Computed values

- Nb3Ir5 (space group Amm2, #38): PBEsol (remark: without LO-TO splitting) highest zone-center phonon frequency 277 cm⁻¹
- LaTiTaO6 (space group P-31c, #163): DD-PBE0 calculated band gap 5.7 eV
- ordered CdI0.5Cl1.5 (space group Cm, #8): r2SCAN mean electron effective mass 0.36 electron masses
- Ge3Si2C (space group I-4m2, #119), at 10 GPa: r2SCAN+D3(BJ) density of states within about 0.2 eV of the Fermi level 0.023 states/eV per atom
- Y3NiLi2Al3 (space group P-62m, #189), on the lattice of Y3NiZn2Al3: r2SCAN (remark: doubtful: a missing or small moment may come from starting with too little spin, or none) density of states within about 0.2 eV of the Fermi level 0.874 states/eV per atom
- CrB-type HfAl (space group Cmcm, #63): PBEsol formation energy -0.4 eV per atom [observed: formation enthalpy -79.79 kJ/mol, or -0.4135 eV/atom (direct synthesis calorimetry)]
- hexagonal BaBr2 (space group P-62m, #189), -3% uniaxial strain along [1-100]: r2SCAN calculated band gap 4.4 eV
- B4PBiSb2 (space group R3m, #160): r2SCAN calculated band gap 0.4 eV
- MgAg2SnS4 (space group P-42m, #111): r2SCAN volume 24 Å³ per atom
- VSbO5 (space group C2/c, #15): LDA+U (remark: doubtful) hole mass (harmonic mean over directions) 4.781 m_e
- C2F6S (space group P2_1/m, #11): BEEF-vdW volume 14 Å³ per atom
- SnHfSiGeO7 (space group P1), -1.2% uniaxial strain along [001]: sX-LDA calculated band gap 3.8 eV
- SnSi4Ge2C (space group Pm, #6), -1% biaxial strain in the (001) plane: PET-OMAD-S (machine-learned potential) energy relative to the unstrained cell 2.064 meV/atom, mean in-plane stress, positive in tension -1.663 GPa
- Cu4Zn2Si2Se5S3 (space group P1), +4.5% shear strain between [001] and [100]: evGW0@PBEsol calculated smallest direct gap 1.785 eV
- hexagonal Li3P (space group P6_3/mmc, #194): PBEsol mean lattice thermal conductivity at 300 K 3.224 W/(m K), lattice thermal conductivity across the c axis at 300 K 3.262 W/(m K), lattice thermal conductivity along the c axis at 300 K 3.150 W/(m K), mean lattice thermal conductivity at 300 K with a single isotope of each element 3.244 W/(m K)
- TiNiPd2 (space group P4/mmm, #123), at 6 GPa: HSE06 volume 13 Å³ per atom
- NiAg2 (space group I4/mmm, #139): EAM (force field) shear modulus (Hill average) 38.75 GPa, Young's modulus (Hill average) 104.5 GPa, elastic constant C11 176.9 GPa, elastic constant C12 65.07 GPa, elastic constant C13 101.2 GPa, elastic constant C33 141.7 GPa
- ordered LiAlSe1.5Te0.5 (space group C2, #5): r2SCAN static dielectric constant 7
- MgCd4O5 (space group I4/m), -2% biaxial strain in the (100) plane: PBEsol lowest optical phonon at the zone centre (negative if imaginary) 99.13 cm⁻¹
- BaPbI (space group R-3m, #166), +2% uniaxial strain along [11-20]: rev-vdW-DF2 volume 46 Å³ per atom
- Si7C (space group I-42m, #121): r2SCAN (remark: without LO-TO splitting) highest zone-center phonon frequency 692 cm⁻¹
- InMnVBr6 (space group P312, #149): PBEsol (remark: without LO-TO splitting) highest zone-center phonon frequency 240 cm⁻¹
- AlGaSe5 (space group I-4, #82), at 0.5 GPa: LDA volume 23 Å³ per atom
- ScTaO4 (space group I-4m2), -2.25% uniaxial strain along [001]: PBEsol energy relative to the unstrained cell 2.953 meV/atom, uniaxial stress, positive in tension -2.980 GPa
- TlSbTeO6 (space group P312, #149), +1% biaxial strain in the (0001) plane: PBEsol volume 17 Å³ per atom
- RbLiTeBr6 (space group P312, #149): r2SCAN volume 37 Å³ per atom
- Sn2S3 (space group C2/m): rVV10 formation energy -0.5 eV per atom [observed: Sn2S3 (Pnma): formation enthalpy -254 kJ/mol (at 298 K, by Knudsen effusion)]
- Ba2SiSe4 (space group P2_1/m, #11): r2SCAN+D3(BJ)-ATM mean electronic relative permittivity 5.141, long-wavelength refractive index (mean over directions) 2.267
- rhombohedral WS2, -2.4% uniaxial strain along [1-100]: rVV10 lowest optical phonon at the zone centre (negative if imaginary) 280.5 cm⁻¹
- LaYSe3 (space group Fdd2, #43): SOGGA11 energy of mixing from La2Se3 and Y2Se3 in the Fddd structure 19.25 meV/atom
- wurtzite BeO (space group P6_3mc, #186): LDA (VWN) calculated band gap 7.6 eV [observed: band gap 10.6 eV]
- Ca2OS (space group R-3m): LDA mean electron effective mass 0.48 electron masses